Cr4AlGeC2 (P-6m2) by r2SCAN meta-GGA => calculated band gap 0.0 eV
TiOF2 (P3121) by HSE06 hybrid DFT => calculated band gap 4.7 eV; vs measured: TiOF2 (cubic, Pm-3m): band gap = 2.97 eV (powder, UV-Vis diffuse reflectance)
NaLiO (C2/m) by HSE06 hybrid DFT => calculated band gap 4.5 eV
LaY3I6 (Cm) by HSE06 hybrid DFT => calculated band gap 0.8 eV
Ba4CdS5 (No. 87) by HSE06 hybrid DFT => calculated band gap 2.9 eV
BaAgOS (No. 12) by HSE06 hybrid DFT => calculated band gap 2.6 eV
KBiF6 (No. 149) by PBE0 => calculated band gap 6.6 eV
Li2Pd5F12 (Immm) by r2SCAN meta-GGA => calculated band gap 1.3 eV